Calculated properties

ordered W0.75Mo0.25Te2 (Pmm2), under biaxial strain of +3% in the (010) plane by rev-vdW-DF2 → volume 27 Å3/atom
Sr2ZrSnO6 (Amm2) by PBE → volume 14 Å3/atom
Mg2PdAg (P4/mmm) by r²SCAN → volume 17 Å3/atom
CdI2-type PtSe2, under biaxial strain of +1.2% in the (0001) plane by vdW-DF-C09 → volume 21 Å3/atom [experiment: unstrained PtSe2 (P-3m1): volume = 20.18 Å³/atom (diffraction)]
SnSe2 (P42/mnm) by PET-OMAD-S+D3(BJ) (machine-learned potential) → volume 26 Å3/atom [experiment: SnSe2 (P-3m1): volume = 25.73 Å³/atom (diffraction)]
Ir2Pd3 (Immm) by PBEsol → volume 14 Å3/atom
zincite (ZnO), +1.6% axial strain in the [1-100] direction by r²SCAN+D3(BJ)-ATM → volume 12 Å3/atom [experiment: unstrained ZnO (P63mc): volume = 11.90 Å³/atom (298 K, diffraction)]
BaSrTi2O6 (Imm2), -1.2% axial strain in the [100] direction by PET-MAD-S 1.6 (machine-learned potential) → volume 12 Å3/atom
HfTi2SiO8 (Pmmm), external pressure of 2.5 GPa by LAK → volume 10 Å3/atom
ZrNi4Zn (F-43m) by PBEsol → volume 12 Å3/atom
ZrTaSi2 (Pmm2) by PET-MAD-S 1.6 (machine-learned potential) (remark: doubtful: it relaxed to a cell whose proportions differ from the given one's by over 8%) → volume 17 Å3/atom
YBi2O4Cl (P4/mmm), +2.25% biaxial strain in the (110) plane by PET-OMat-S+D3(BJ) (machine-learned potential) → volume 17 Å3/atom [experiment: unstrained YBi2O4Cl (P4/mmm): volume = 16.46 Å³/atom (diffraction)]
D0a Cu3Al, under biaxial strain of +1% in the (010) plane by PET-OMat-S (machine-learned potential) → volume 12 Å3/atom
Sn2GeSiO8 (Cmmm), +1.5% axial strain in the [010] direction by SevenNet-l3i5+D3(BJ) (machine-learned potential) → volume 11 Å3/atom
BN (P63/mmc), started as NiAs type by LDA → volume 5 Å3/atom [experiment: BN (F-43m): volume = 5.91 Å³/atom (diffraction)]
AgCrMnO4 (Cmcm) by PBE+U → volume 13 Å3/atom